Within PET-OMat-S (machine-learned potential), PtZn$_{2}$Ge (P6$_{3}$/mmc, #194) (ε$_{biax}$ = +3% in the (0001) plane) is found to have a volume of 17.2 Å³ per atom.
Ag3Cu2NiSn2 (R3m) (at 16 GPa) was studied in r2SCAN, where its volume equals 14.6 Å³ per atom.
Within rev-vdW-DF2, HfTaC2 (R-3m) (-3% biaxial strain in the (10-10) plane) is found to have a volume of 11.1 Å³ per atom.
Within r2SCAN+rVV10, Mn$_{5}$CoZn$_{4}$ (P4/mmm, #123) is found to have a volume of 13.6 Å³ per atom.
Within r2SCAN, Pd3Pb4 (C2/m) is found to have a volume of 23.0 Å³ per atom.
RbCoCrF$_{6}$ (P312, #149) was studied in PET-OMat-S (machine-learned potential), where its volume equals 17.2 Å³ per atom.
Zr$_{4}$N$_{3}$ (Cmmm, #65) was studied in r2SCAN-L, where its volume equals 13.9 Å³ per atom.
Within HSE06+D3, C$_{14}$H$_{24}$Sn$_{2}$ (C2/m, #12) is found to have a volume of 10.9 Å³ per atom.
Within MACE-MPA-0 (machine-learned potential), MoRuCo (P2$_{1}$/m, #11) is found to have a volume of 13.3 Å³ per atom.
YNi$_{2}$O$_{6}$ (P-31m, #162) was studied in r2SCAN, where its volume equals 10.9 Å³ per atom.
VSnSe2Te2 (P2/m) was studied in HSE06+D3(BJ) (remark: not the ground state; doubtful), where its volume equals 24.7 Å³ per atom.
BeTe (F-43m, #216) (uniaxially strained by -2.4% along [110]) was studied in PET-MAD-S 1.6 (machine-learned potential), where its volume equals 22.3 Å³ per atom.
SbH$_{3}$ (Ama2, #40) was studied in rev-vdW-DF2 (remark: doubtful), where its volume equals 18.3 Å³ per atom.
Hf2Ti2SnS10 (C2/m) (+2.4% biaxial strain in the (100) plane) was studied in PET-MAD-S 1.6+D3(BJ) (machine-learned potential), where its volume equals 21.9 Å³ per atom.
Hg$_{2}$Zn$_{3}$S$_{2}$Te$_{3}$ (R3m, #160) (uniaxially strained by +3% along [1-100]) was studied in MACE-MPA-0 (machine-learned potential), where its volume equals 29.0 Å³ per atom.
GeMg$_{4}$O$_{5}$ (I4/mmm, #139) (pressure: 10 GPa) was studied in PBEsol, where its volume equals 9.7 Å³ per atom.
Within PBEsol, B2Sc3N4P (I-4m2) is found to have a volume of 11.8 Å³ per atom.
Within PBEsol, Ag$_{3}$TlGa$_{2}$Se$_{6}$ (C2/m, #12) is found to have a volume of 20.7 Å³ per atom.
monoclinic Ag₄Zn₂TiGeS₈ (C2) was studied in PBEsol, where its volume equals 21.0 Å³ per atom.
Within PBEsol, Y$_{4}$PbPTe$_{2}$ (Imma, #74) is found to have a volume of 27.2 Å³ per atom.
MnFeCo$_{3}$Ni$_{3}$ (Cccm, #66) (ε$_{biax}$ = +2% in the (001) plane) was studied in r2SCAN, where its volume equals 11.3 Å³ per atom.
Within PBEsol+D3(BJ), Mg$_{3}$PN$_{3}$ (P6$_{3}$/mmc, #194) (pressure: 3 GPa) is found to have a volume of 12.3 Å³ per atom.
Within r2SCAN, Ba2Bi2O5 (P21/c) is found to have a volume of 18.8 Å³ per atom.
LaY2O4 (Cmcm) was studied in SevenNet-0 (machine-learned potential), where its volume equals 15.2 Å³ per atom.
Within CHGNet 0.3.0 (machine-learned potential), Al$_{6}$NP$_{4}$As (P3m1, #156) (pressure: 2 GPa) is found to have a volume of 18.9 Å³ per atom.
Mg$_{3}$BN$_{3}$ (P4/mmm, #123) (ε$_{biax}$ = +0.75% in the (100) plane) was studied in SOGGA11, where its volume equals 10.8 Å³ per atom. As measured, unstrained Mg3BN3 (P63/mmc) has a volume of 12.46 Å³/atom (diffraction).
Mg$_{3}$MoN$_{3}$ (Cmcm, #63) (ε$_{biax}$ = +0.8% in the (001) plane) was studied in r2SCAN, where its volume equals 11.6 Å³ per atom.
Hf$_{2}$Ru$_{2}$SiGe$_{3}$ (Amm2, #38) was studied in HSE06, where its volume equals 15.9 Å³ per atom.
Within r2SCAN, SmAsO$_{4}$ (I4$_{1}$/a, #88) is found to have a volume of 12.4 Å³ per atom.
Within r2SCAN, TiGa$_{2}$ (Cmmm, #65) (uniaxially strained by -1.2% along [010]) is found to have a volume of 15.3 Å³ per atom.
Within r2SCAN, LaHfNO$_{2}$ (Pmma, #51) (pressure: 7.5 GPa) is found to have a volume of 13.5 Å³ per atom.
CaCrF$_{6}$ (R-3m, #166) was studied in r2SCAN, where its volume equals 11.6 Å³ per atom. Measurements on CaCrF6 (R-3) find a volume of 14.54 Å³/atom (diffraction).